According to rev-vdW-DF2, a two-dimensional crystal of Ni$_{2}$AsSe$_{2}$ (two layers, turned 180°, Se over Se) has a computed band gap E$_{g}$ of 0.00 eV. At the hybrid DFT (HSE06) level, MoFePt$_{2}$ (space group P4/mmm, No. 123) shows a computed band gap E$_{g}$ of 0.00 eV. In experiments on SrGeO3 (Pm-3m), the band gap is 2.7 eV (cubic perovskite). At the hybrid DFT (HSE06) level, perovskite SrGeO$_{3}$ shows a computed band gap E$_{g}$ of 1.96 eV. At the OFR2 level, a two-dimensional crystal of Ta$_{2}$CSeTe shows a computed band gap E$_{g}$ of 0.00 eV. According to EV93, Sb$_{2}$As$_{5}$P$_{5}$ (space group Pc, No. 7) (2 + 2 superlattice) has a computed band gap E$_{g}$ of 0.00 eV. At the DFT (r2SCAN) level, L11 PtCu (space group R$\bar{3}$m, No. 166) shows a computed band gap E$_{g}$ of 0.00 eV. According to OFR2, Cr3Au (space group Pm-3n) has a computed band gap E$_{g}$ of 0.00 eV. At the hybrid DFT (HSE06) level, MnNiN (space group P21212) (2 + 2 superlattice) (remark: doubtful) shows a computed band gap E$_{g}$ of 0.00 eV. According to DFT (PBEsol), BeHgSiGeAs$_{4}$ (space group P2, No. 3) (2 + 2 superlattice) has a computed band gap E$_{g}$ of 0.39 eV. According to DFT (r2SCAN), Rb2AgCuTe2 (space group P-6m2) has a computed band gap E$_{g}$ of 0.77 eV. According to DFT (LDA), a two-dimensional crystal of Sb$_{2}$S$_{2}$Te (two layers, parallel, S over S) has a computed band gap E$_{g}$ of 0.90 eV. At the optB86b-vdW level, CrMnAsP (space group Pm, No. 6) (1 + 1 superlattice) shows a computed band gap E$_{g}$ of 0.00 eV. At the hybrid DFT (HSE06) level, WIr$_{2}$Ga (space group P4/mmm, No. 123) shows a computed band gap E$_{g}$ of 0.00 eV. At the HSE12 level, Pt$_{2}$Pd$_{2}$Fe$_{3}$Co$_{3}$ (space group Pmn2$_{1}$, No. 31) (2 + 2 superlattice) shows a computed band gap E$_{g}$ of 0.00 eV. At the DFT (r2SCAN) level, Sr2LiCuP2 (space group Pmm2) (2 + 2 superlattice) (remark: doubtful: the gap is so narrow that the bands may be crossed or inverted) shows a computed band gap E$_{g}$ of 0.09 eV. At the DFT (LDA) level, YBiIn$_{2}$O$_{6}$ (space group P$\bar{6}$m2, No. 187) (2 + 2 superlattice) shows a computed band gap E$_{g}$ of 1.17 eV.